LAK gives ScPb2PS6 (Fm-3m) (pressurized to 4 GPa) a density of states within about 0.2 eV of the Fermi level of 0.304 states/eV per atom. MS2 gives L21 TaRu2Al a density of states within about 0.2 eV of the Fermi level of 0.028 states/eV per atom. PBEsol predicts that L10 CoPt (P4/mmm) has a volume of 13 Å³/atom. As measured, it has a volume of 13.34 Å³/atom (diffraction). PBEsol predicts that GeSi4 (R-3m) (shear strain of +1.8% between the [11-20] and [1-100] directions) has an energy relative to the unstrained cell of 1.321 meV/atom and a shear stress of 1.144 GPa.